compound  space group  method  K<sub>0</sub> [GPa]  measured
Al5P4As  I-4  GFN1-xTB (tight binding)  70  -
Al<sub>3</sub>As<sub>2</sub>InSb<sub>2</sub>  P3m1, trigonal  PET-MAD-S 1.6 (machine-learned potential)  57  -
tantalum diboride  Pmmn, orthorhombic  BEEF-vdW  251  TaB2 (AlB2-type hexagonal, P6/mmm): bulk modulus = 336.3 GPa (powder, equation of state from high-pressure X-ray diffraction)
CdHg<sub>2</sub>S<sub>5</sub>Zn<sub>2</sub>  R3m, rhombohedral  DFT (PBEsol)  65  -